Computed values

| compound | space group | case | measured | theory | result |
|---|---|---|---|---|---|
| Ca3Ni4Si4 | I-43m | (100) face, nonmagnetic calculation | - | r²SCAN | surface energy σ 1.36 J/m² |
| Zr6ON | R32 | - | - | r²SCAN | ΔE_f -1.28 eV per atom |
| Ta3B4 | Immm | - | volume 10.30 Å³/atom (diffraction) | r²SCAN | average volume per atom 10.3 Å3/atom |
| stibnite Sb2S3 | Pnma | - | - | r²SCAN+rVV10 | wavenumber of the strongest IR band 111 cm⁻¹; integrated molar absorption coefficient of the strongest IR line 1521 km/mol per formula unit; total IR intensity per unit volume 32.06 km/mol per Å³; ratio of strongest-line to total infrared intensity (I_max/I_tot) 38 %; highest Γ-point phonon frequency without LO–TO splitting 343 cm⁻¹ |
| ZnCo3Fe8O16 | P1 | - | - | r²SCAN+U | theoretical Kane energy at the minimum direct band gap 0.00 eV; theoretical blueshift of the optical absorption onset from the electronic band gap 0.45 eV; birefringence Δn at 589 nm 0.177; index of refraction at 589 nm 2.77 |
| Hf3SnO8 | P2 | - | - | HSE06 | optical permittivity ε_opt 4.07; lowest optical phonon frequency ω_opt(Γ) 111 cm⁻¹; highest zone-centre vibrational frequency including the LO shift 779 cm⁻¹ |
| LaMg4Cu | P-62m | - | - | revTPSS | theoretical bandgap energy 0.00 eV |
| Th2BI2 | R-3m | - | - | r²SCAN+rVV10 | ΔE_f -0.97 eV per atom |
| pyrochlore Dy2Ti2O7 | - | - | bulk modulus 197 GPa (single crystal, resonant ultrasound spectroscopy) | r²SCAN | compression modulus 208 GPa |
| Zr2NbC | C2/m | - | - | r²SCAN | compression modulus 138 GPa |
| Ni3Fe2(SeO3)6·2H2O | P-1 | - | - | r²SCAN+U | average volume per atom 12.2 Å3/atom |
| CCTO (CaCu3Ti4O12) | - | - | - | Boltzmann equation in r²SCAN+U | average frequency-normalised phonon broadening at 300 K from r2SCAN+U Boltzmann transport calculations 2.47 % |
| Ti6Ga2H | Fm-3m | - | - | r²SCAN | phonon-limited resistivity at 300 K along the most conductive direction (r2SCAN, with any spin-orbit correction) 52.07 μΩ·cm |
| CdIn2S4 | Fd-3m | - | - | r²SCAN+rVV10 | ΔE_f -0.82 eV per atom |
| Hf2SnC MAX phase | - | - | - | r²SCAN | ΔE_f -0.83 eV per atom |
| Ho3Pd4Ge4 | Immm | - | - | r²SCAN | crystal density 9.95 g/cm3; energy relative to competing phases -8 meV atom⁻¹; total DOS at the Fermi energy 0.57 per eV per atom |
| YTaB4 | Pbam | nonmagnetic calculation | - | r²SCAN | theoretical bandgap energy 0.00 eV |
| Y3Cu4Si4 | Immm | - | - | r²SCAN | ΔE_f -0.68 eV per atom |
| Fe6Ga2B | Fm-3m | (311) face | - | r²SCAN | surface energy σ 1.80 J/m² |
| Ti4NiBi2 | I4/mcm | (110) surface | - | r²SCAN+rVV10 | surface energy σ 1.04 J/m² |
| FeCo5Ga4 | R-3m | - | - | r²SCAN | maximum magnetic moment on an individual atom 3.03 μ_B; magnetisation μ_0M 0.00 T; absolute DOS spin polarization at E_F 0.00 %; min(E_non-FM) − E_FM -5 meV per magnetic atom |
| YPdAu2 | Pmmn | - | - | r²SCAN | net magnetization 0.00 μ_B/atom |
| Cs2Ti4O9 | C2/m | - | - | r²SCAN's bands fitted to HSE06's (with spin-orbit coupling) | band gap (+) or band overlap (−) of the band structure used, in HSE06 with SOC 4.75 eV |
| Li2Ba6Zn | Fmmm | (001) surface | - | LDA | workfunction 2.83 eV |